- TaSiAs (space group P4/nmm): r2SCAN meta-GGA atomic volume 16 Å^3/atom; vs experiment: volume = 16.03 Å³/atom (diffraction)
- tetragonal spinel CuCr$_{2}$O$_{4}$: HSE06, harmonic average O phonon frequency (HSE06) 494 cm⁻¹
- TlLaF4 (space group P4/mmm): AMSET without the carriers' screening of phonons (r2SCAN's bands fitted to HSE06's, with spin-orbit coupling) AMSET electron drift mobility at T = 900 K 2 cm²/Vs, maximum n-type power factor at 900 K (AMSET) 2.5 μW/(cm K²), AMSET-predicted Seebeck coefficient α at 900 K for 10¹⁹ cm⁻³ electron doping -450 uV/K, peak n-type ZT at 900 K with an assumed lattice thermal conductivity 0.19, AMSET-calculated n-type mobility at 900 K along the axis with the second-highest mobility 2 cm²/Vs, polar optical phonon scattering rate of electrons in the pure crystal at 900 K 1328.2 per ps
- RbNi4As3 (space group P4/mmm): r2SCAN+rVV10, for the best-conducting or the mean polarisation (remark: above a zero of ε1 at 3.98 eV that is too damped to count) energy of the first plasmon for the polarisation of highest conductivity or averaged over polarisations 14.15 eV
- hexagonal La$_{2}$O$_{2}$S (space group P-3m1): Boltzmann equation in the hybrid HSE06 HSE06 BTE fraction of phonon thermal conductivity arising from intermode tunneling at 300 K 1.00 %, κ$_{L}$,max/κ$_{L}$,min at 300 K (HSE06, BTE) 1.42, smallest eigenvalue of κ$_{lat}$ (HSE06, phonon BTE, T = 300 K) 7.94 W/mK, average phonon linewidth-to-frequency ratio at 300 K from the Boltzmann transport equation with HSE06 1.80 %, κ$_{l}$,avg (HSE06, T = 300 K) 10.2 W/mK; vs experiment: thermal conductivity = 5 W/(m K) (hexagonal, single crystal)
- Zn2Al2S5 (space group C2): r2SCAN meta-GGA atomic volume 21 Å^3/atom
- CaBeO$_{2}$ (space group P2$_{1}$2$_{1}$2$_{1}$), temperature: 300: r2SCAN meta-GGA r2SCAN BTE lattice thermal conductivity along c at 300 K 4.84 W/mK
- Ti6Ir7Ga16 (space group Fm-3m): Meep, on r2SCAN wire-grid PER at 365 nm 23.0 dB, transmission of the wire grid at 365 nm 65 %
- Mg$_{2}$IrCu$_{3}$ (space group R-3m), (02-21) slab: r2SCAN meta-GGA electron work function 4.2 eV
- HfBeSi (space group P6$_{3}$/mmc): r2SCAN+rVV10 ρ 8.57 g/cc, E$_{hull}$ (compound itself excluded from the hull) -88 meV/atom, cohesive energy per atom 5.83 eV atom⁻¹, electronic DOS g(E$_{F}$) 0.12 per eV per atom
- Sc$_{2}$PbTe (space group R-3m): r2SCAN+rVV10 formation energy per atom -1.0 eV atom⁻¹
- ZnMnCr$_{4}$S$_{8}$ (space group F-43m): r2SCAN meta-GGA (remark: without scattering by spins) κ$_{ph}$,a (300 K, r2SCAN BTE) 17.07 W/mK, κ$_{lat}$,b (300 K, BTE, r2SCAN) 17.07 W/mK, r2SCAN BTE lattice thermal conductivity along c at 300 K 17.07 W/mK, κ$_{L}$ (avg., isotopically pure, 300 K, r2SCAN-BTE) 17.34 W/mK, maximum directional lattice thermal conductivity at 300 K from the Boltzmann transport equation with r2SCAN 17.07 W/mK